beryllium telluride (BeTe) (space group P4_2/mnm, no. 136) by DFT-r2SCAN (remark: without LO-TO splitting) -> top optical phonon 504 cm⁻¹ [experiment: BeTe (F-43m): highest zone-centre phonon = 461 cm⁻¹ (film, Raman scattering)]
LiSe8 (space group P-1) by r2SCAN+D3(BJ) (remark: without LO-TO splitting) -> top optical phonon 368 cm⁻¹
PtLaAs (space group I4_1md, no. 109), biaxial ε∥ = +3%, (110) plane by DFT-HSE06 (remark: without LO-TO splitting) -> top optical phonon 215 cm⁻¹
Ta7Ti (space group P4/mmm, no. 123) by DFT-PBEsol (remark: without LO-TO splitting) -> top optical phonon 211 cm⁻¹